When Si2GeO6 in No. 21 (-2% isotropic strain within the (100) plane) is calculated with GGA-PBEsol, the a is 5.245 Å, the b-axis length is 8.864 Å, the unit-cell parameter c is 5.554 Å, the density ρ is 2.891 g/cm³, the mean distance to the closest neighbouring atom is 1.625 Å and the minimum distance from Ge to its nearest neighbors is 1.727 Å.

We ran r²SCAN on Pb3TiZr2O9 in No. 65 (under an applied pressure of 3 GPa) and found that its a is 5.766 Å, its b-axis length is 17.38 Å, its unit-cell parameter c is 4.050 Å, its density ρ is 8.148 g/cm³, its mean distance to the closest neighbouring atom is 2.110 Å and its minimum distance from O to its nearest neighbors is 1.938 Å.

When PtPd3CuAl3 in No. 99 is calculated with r²SCAN, the a is 3.026 Å, the unit-cell parameter c is 12.20 Å, the density ρ is 9.792 g/cm³, the mean distance to the closest neighbouring atom is 2.603 Å, the minimum distance from Pt to its nearest neighbors is 2.572 Å and the maximum first-shell Pt–neighbour separation r_max is 3.096 Å.

When Co2PBr in P-6m2 is calculated with GGA-PBE, the a is 3.260 Å, the unit-cell parameter c is 6.296 Å, the density ρ is 6.557 g/cm³, the mean distance to the closest neighbouring atom is 2.353 Å, the minimum distance from Br to its nearest neighbors is 2.702 Å and the maximum first-shell Br–neighbour separation r_max is 2.702 Å.

We ran GGA-PBEsol on Mg7Li in No. 187 and found that its a is 6.333 Å, its unit-cell parameter c is 5.053 Å, its density ρ is 1.675 g/cm³, its mean distance to the closest neighbouring atom is 3.113 Å, its minimum distance from Li to its nearest neighbors is 3.105 Å and its maximum first-shell Li–neighbour separation r_max is 3.167 Å.

We ran LDA on Sr3HfTi2O9 in No. 65 (under an applied pressure of 2 GPa) and found that its a is 5.529 Å, its b-axis length is 16.59 Å, its unit-cell parameter c is 3.937 Å, its density ρ is 6.261 g/cm³ and its mean distance to the closest neighbouring atom is 2.079 Å.

We ran GGA-PBEsol on GaAlBP3 in No. 156 and found that its a is 3.628 Å, its unit-cell parameter c is 9.101 Å, its density ρ is 3.207 g/cm³ and its mean distance to the closest neighbouring atom is 2.163 Å.

When Cd3SeTe2 in No. 8 (ε_[001] = +0.5%, uniaxial) is calculated with GGA-PBEsol, the a is 14.89 Å, the b-axis length is 4.496 Å, the unit-cell parameter c is 12.73 Å, the density ρ is 5.782 g/cm³, the mean distance to the closest neighbouring atom is 2.725 Å and the minimum distance from Se to its nearest neighbors is 2.643 Å.

We ran r²SCAN on ordered CdSe0.375Te0.625 in No. 6 (ε_[010] = -2.4%, uniaxial) and found that its a is 7.924 Å, its b-axis length is 4.421 Å, its unit-cell parameter c is 15.05 Å, its density ρ is 5.661 g/cm³, its mean distance to the closest neighbouring atom is 2.721 Å and its minimum distance from Te to its nearest neighbors is 2.791 Å.

We ran GGA-PBEsol on YBCO (YBa2Cu3O7) and found that its a is 3.786 Å, its b-axis length is 3.860 Å, its unit-cell parameter c is 11.50 Å, its density ρ is 6.580 g/cm³ and its mean distance to the closest neighbouring atom is 2.066 Å. In experiments on YBa2Cu3O7 (Pmmm), a = 3.812, b = 3.881, c = 11.63 Å (diffraction, on the paper's own axes) and the density is 6.3 g/cm³ (orthorhombic, ceramic, 298 K, theoretical full density, oxygen-deficient O7-y).

When AlP2N3 in No. 12 (-1% isotropic strain within the (001) plane) is calculated with rev-vdW-DF2, the a is 13.52 Å, the b-axis length is 3.125 Å, the unit-cell parameter c is 8.096 Å, the density ρ is 3.001 g/cm³, the mean distance to the closest neighbouring atom is 1.716 Å and the minimum distance from N to its nearest neighbors is 1.657 Å.

We ran GGA-PBE on SrPbTi2O6 in No. 25 (ε_[010] = +1.2%, uniaxial) and found that its a is 3.818 Å, its b-axis length is 7.771 Å, its unit-cell parameter c is 4.649 Å, its density ρ is 5.858 g/cm³, its mean distance to the closest neighbouring atom is 2.000 Å and its minimum distance from Ti to its nearest neighbors is 1.759 Å.

We ran r²SCAN on SbFeO3 in No. 160 (ε_[0001] = +0.75%, uniaxial) and found that its a is 5.627 Å, its unit-cell parameter c is 7.174 Å, its density ρ is 5.712 g/cm³, its mean distance to the closest neighbouring atom is 1.940 Å, its minimum distance from Fe to its nearest neighbors is 1.918 Å and its maximum first-shell Fe–neighbour separation r_max is 1.918 Å.

We ran GGA-PBE on Zr3Si3N8 in No. 146 (ε_[0001] = +1%, uniaxial) and found that its a is 9.272 Å, its unit-cell parameter c is 6.814 Å, its density ρ is 4.616 g/cm³, its mean distance to the closest neighbouring atom is 1.816 Å, its minimum distance from Si to its nearest neighbors is 1.715 Å and its maximum first-shell Si–neighbour separation r_max is 1.829 Å.

When Ti3MnNi2Ge3 in No. 38 is calculated with GGA-PBE, the a is 3.660 Å, the b-axis length is 10.92 Å and the unit-cell parameter c is 6.358 Å.

We ran GGA-PBEsol on InGa2As3 in No. 119 and found that its a is 4.098 Å, its unit-cell parameter c is 17.48 Å, its density ρ is 5.418 g/cm³, its mean distance to the closest neighbouring atom is 2.491 Å, its minimum distance from As to its nearest neighbors is 2.467 Å and its maximum first-shell As–neighbour separation r_max is 2.606 Å.